[DFT-PBEsol] Te [Cmmm]: density of states within about 0.4 eV of the Fermi level = 0.580 states/eV per atom
[DFT-PBEsol] S8 Ti5 Tl1 [C2/m]: density of states within about 0.4 eV of the Fermi level = 0.570 states/eV per atom
[DFT-PBE] Hf1 Nb1 O8 Zr2 [Amm2] (remark: doubtful: a missing or small moment may come from starting with too little spin, or none): density of states within about 0.4 eV of the Fermi level = 0.300 states/eV per atom
[PBE+D3(BJ)] Mo1 S4 Ti1 [P3̄m1], (0001) plane strained biaxially by +3% (remark: doubtful: the average over energy may be far from the value at the Fermi level itself, and can even change the other way): density of states within about 0.4 eV of the Fermi level = 0.243 states/eV per atom
[DFT-r2SCAN] Mg1 Ni2 O4 [Fd3̄m], ferromagnetic: density of states within about 0.4 eV of the Fermi level = 0.441 states/eV per atom, spin polarisation near the Fermi level = 99.99 %, largest spin moment on one atom = 0.946 μB
[DFT (LDA)] Co [Fm-3m] (remark: doubtful): density of states within about 0.4 eV of the Fermi level = 2.085 states/eV per atom, shear modulus (Hill average) = 194.2 GPa, Young's modulus (Hill average) = 484.9 GPa, elastic constant C11 = 633.8 GPa, elastic constant C12 = 105.1 GPa, elastic constant C13 = 231.2 GPa [observed: Young's modulus 199.7 GPa (β (fcc), 298 K), C11 225 GPa (298 K), C12 160 GPa (298 K); Co (P63/mmc): shear modulus 76.8 GPa (single crystal, Voigt-Reuss average of measured single-crystal constants)]
[DFT-PBE] Nb1 O2 [C2/m], (001) plane strained biaxially by +0.75% (remark: doubtful: the average over energy may be far from the value at the Fermi level itself, and can even change the other way): density of states within about 0.4 eV of the Fermi level = 0.316 states/eV per atom
[DFT-PBEsol] ordered Ta₀.₅Nb₀.₅C [P6̄], (0001) plane strained biaxially by +0.8% (remark: doubtful: the cells may differ in a second way, such as a distortion that only some of them made, so their differences needn't come from the stated change): density of states within about 0.4 eV of the Fermi level = 0.580 states/eV per atom, energy relative to the unstrained cell = 2.604 meV/atom, mean in-plane stress, positive in tension = 3.219 GPa
[DFT-PBE] In2 Pt8 Te1 [P4/mmm], -4.5% biaxial strain parallel to (001), zero out-of-plane strain: density of states within about 0.4 eV of the Fermi level = 0.359 states/eV per atom
[DFT-PBEsol] HfCo6Ge6 [P6/mmm], -2.4% uniaxial strain along [1-100]: density of states within about 0.4 eV of the Fermi level = 0.757 states/eV per atom
[PW91] Al4 Cu1 Ru1 [P4/nmm], +2% biaxial strain parallel to (001), zero out-of-plane strain: density of states within about 0.4 eV of the Fermi level = 0.442 states/eV per atom, energy relative to the unstrained cell = 9.286 meV/atom, mean in-plane stress, positive in tension = 4.423 GPa
[WC] Cu1 S1 Se1 [Pca2₁]: density of states within about 0.4 eV of the Fermi level = 0.567 states/eV per atom
[AM05] IrPt2Ni5Si8 [Pm], +2.4% biaxial strain in the (001) plane: density of states within about 0.4 eV of the Fermi level = 0.277 states/eV per atom
[DFT (LDA)] C2 Hf3 N3 Si1 Zr3 [Cm]: density of states within about 0.4 eV of the Fermi level = 0.281 states/eV per atom
[DFT-PBE] PbRuO4 [Cmmm]: density of states within about 0.4 eV of the Fermi level = 0.381 states/eV per atom, largest spin moment on one atom = 1.045 μB
[DFT (LDA)] Nb1 S6 Se2 W3 [P3m1] (remark: doubtful): density of states within about 0.4 eV of the Fermi level = 0.198 states/eV per atom